Crystal & Space group & System & Theory & Remark & Result & expt. \\
\hline
calcium tin telluride Ca$_{4}$SnTe$_{5}$ & C2/m & - & r2SCAN+rVV10 & - & compression modulus 42 GPa & - \\
K6Mg3H4F8 & I-4m2 & carriers: holes & HSE06 with spin-orbit coupling where it matters, averaged at 300 K, over all directions & - & average hole effective mass (HSE06) 1.30 m₀ & - \\
YScB$_{2}$N$_{4}$ & R-3m & temperature: 300 & Boltzmann equation in r2SCAN & - & average lattice thermal conductivity at 300 K (r2SCAN) 22.0 W m⁻¹ K⁻¹; lattice thermal conductivity along the least conductive direction at 300 K (BTE, r2SCAN) 20.26 W m⁻¹ K⁻¹; highest-to-lowest directional ratio of lattice thermal conductivity κ$_{l}$ at 300 K obtained by solving the BTE with r2SCAN force constants 1.26; mean fractional phonon linewidth at T = 300 K from r²SCAN Boltzmann transport calculations 1.29 %; coherence fraction κ$_{C}$/(κ$_{P}$ + κ$_{C}$) at 300 K from r2SCAN BTE calculations 1.72 % & - \\
thallium aluminum arsenide TlAl$_{2}$As$_{3}$ & Cmc2$_{1}$ & - & HSE06 hybrid DFT & - & calculated minimum direct band gap 1.46 eV & - \\
Ni7VO8 & Fm-3m & - & r2SCAN+U & - & enthalpy of formation -1.3 eV/atom & - \\
SbSe & Cmce & temperature: 600, bands: hse06, carriers: electrons, doping: 19 & strained cells' stresses (r2SCAN+rVV10) & - & longitudinal modulus C$_{L}$ as entered in AMSET 53 GPa & - \\
(110)-oriented CdGaAlSiAs$_{4}$ surface & Pc & - & r2SCAN meta-GGA & - & surface energy 0.6 J/m^2 & - \\
orthorhombic ruthenium diboride & - & - & linear response in PBEsol & - & λ$_{ep}$ 0.39 & electron–phonon coupling constant = 0.45 (polycrystal, by McMillan's formula, McMillan formula) \\
BSb & F-43m & wavelength: 266, thickness: 1000, diameter: 30, bias: 2, gap: HSE06, bands: semilocal & HSE06, with r2SCAN's spin-orbit correction & - & calculated photodiode E$_{g}$ 1.13 eV & - \\
vanadium monoxide (VO) & Pmmn & - & HSE06 hybrid DFT & - & calculated band-gap energy 3.3 eV & - \\
MoReSi2 & P-6m2 & - & Meep, on r2SCAN & - & image contrast of the mask's dense lines 96.2 %; mask's best-focus shift between two pitches 4.8 nm & - \\
sodium metaborate (NaBO$_{2}$) & R-3c & - & r2SCAN meta-GGA & - & compression modulus 54 GPa & - \\
Be$_{2}$B$_{3}$C$_{2}$N$_{7}$ & Cm & - & rev-vdW-DF2 & - & net spin moment 0.0 Bohr magnetons per atom & - \\
potassium hafnium oxide K$_{2}$HfO$_{3}$ & Cmcm & (311) slab & r2SCAN meta-GGA & - & surface energy 0.6 J/m^2 & - \\
GeS & Cmcm & - & HSE06 hybrid DFT & - & calculated band-gap energy 0.6 eV & GeS (Pnma): band gap = 1.8 eV (300 K) \\
GeV2O4 & Fd-3m & - & r2SCAN+U & - & calculated minimum direct band gap 1.25 eV & - \\
Tl3ReO6 & P-1 & - & r2SCAN meta-GGA & - & compression modulus 21 GPa & - \\
YbNiC2 & Amm2 & (100) surface & DFT (PBEsol) & - & surface energy 1.8 J/m^2 & - \\
ordered GaSb$_{0.75}$As$_{0.25}$ & I-42m & - & strained cells' levels (r2SCAN, without spin-orbit coupling) & - & conduction-band deformation potential 7.0 eV & - \\
beryllium vanadium fluoride BeVF$_{4}$ & Cmcm & (112) slab & r2SCAN+rVV10 & - & surface energy 0.8 J/m^2 & - \\
CdZnSbAs & P21/c & - & strained cells' levels (r2SCAN, without spin-orbit coupling) & - & hole deformation potential 1.5 eV & - \\
AlVO4 & P3121 & element: V & harmonic phonons in HSE06 (as a correction to r2SCAN's) & relaxed again to a volume 9% larger than its try's & lowest ω$_{opt}$(Γ) from HSE06 (< 0 if imaginary) 21 cm⁻¹; ω$_{max}$(Γ) (HSE06, no LO-TO splitting) 1083 cm⁻¹; HSE06 frequency of the lowest cell-doubling zone-boundary mode (imaginary modes shown as negative) 19 cm⁻¹; largest imaginary phonon frequency (HSE06, given as negative, 0 if none) 0 cm⁻¹; highest phonon wavenumber from the HSE06 hybrid functional 1089 cm⁻¹; first moment of the normalized HSE06 phonon DOS 456 cm⁻¹ & - \\
lead hexaboride (PbB$_{6}$) & Pm-3m & - & r2SCAN with spin-orbit coupling & - & E$_{inv}$ (r2SCAN, negative for inverted bands) 1.52 eV & - \\
dinickel germanide (Ni$_{2}$Ge) & P-62m & - & r2SCAN meta-GGA & - & volumetric mass density 9.00 g/cm³; energy relative to the most stable decomposition products 6 meV per atom; cohesive energy of the solid 4.65 eV/atom; DOS(E$_{F}$) 0.32 per eV per atom & - \\
Si$_{13}$As$_{9}$ & C2/m & - & r2SCAN meta-GGA & - & compression modulus 19 GPa & - \\
copper hafnium tungsten telluride Cu$_{6}$HfWTe$_{8}$ & F-43m & temperature: 300 & Boltzmann equation in PET-MAD, on a structure that the potential relaxed and DFT didn't & - & MLIP-BTE fraction of phonon thermal conductivity arising from intermode tunneling at 300 K 1.94 %; relative weight of the four-phonon channel in the scattering of phonons that carry heat, from MLIP-based Boltzmann transport at 300 K 8.2 %; mean free path above which phonons carry half of the heat at 300 K (Boltzmann transport, machine-learned potential) 94.0 nm; aa component of the lattice thermal conductivity tensor at 300 K (phonon Boltzmann equation, ML interatomic potential) 4.04 W m⁻¹ K⁻¹; bb component of the lattice thermal conductivity tensor at 300 K (BTE with MLIP force constants) 4.04 W m⁻¹ K⁻¹; κ$_{ph}$ ∥ c (300 K, BTE, ML potential) 4.04 W m⁻¹ K⁻¹ & - \\
lutetium copper oxide LuCuO$_{2}$ & P6$_{3}$/mmc & temperature: 300 & r2SCAN meta-GGA & - & lattice thermal conductivity along the most conductive direction at 300 K (BTE, r2SCAN) 23.09 W m⁻¹ K⁻¹; mean κ$_{lat}$ at 300 K with no phonon–isotope scattering (r2SCAN phonon BTE) 21.26 W m⁻¹ K⁻¹; τ$_{4ph}$⁻¹/τ$_{tot}$⁻¹ for heat-carrying modes (r2SCAN-BTE, T = 300 K) 11.6 %; thermal-conductivity-weighted median phonon mean free path at 300 K from r2SCAN BTE calculations 177.9 nm; phononic thermal conductivity κ$_{ph}$ parallel to the crystallographic a axis at 300 K from the BTE at the r2SCAN level 20.00 W m⁻¹ K⁻¹; κ$_{L}$ along b at 300 K (r2SCAN, phonon BTE) 20.00 W m⁻¹ K⁻¹ & - \\
strontium titanium tantalum oxide Sr$_{2}$TiTaO$_{6}$ & Fm-3m & - & r2SCAN meta-GGA & - & shear modulus G 108 GPa; Young's modulus E 273 GPa & - \\
Cu$_{2}$BeSiSe$_{4}$ & I-4 & temperature: 300 & r2SCAN meta-GGA & - & κ$_{L}$ along c at 300 K (r2SCAN-BTE) 6.85 W m⁻¹ K⁻¹ & - \\
magnesium cadmium vanadium oxide Mg$_{2}$CdV$_{2}$O$_{8}$ & Cmce & - & r2SCAN meta-GGA & - & calculated band-gap energy 3.5 eV & - \\
LiW3O8 & P-1 & - & HSE06 hybrid DFT & - & calculated minimum direct band gap 0.78 eV & - \\
pyrochlore gadolinium hafnate & - & - & r2SCAN meta-GGA & - & enthalpy of formation -3.8 eV/atom & - \\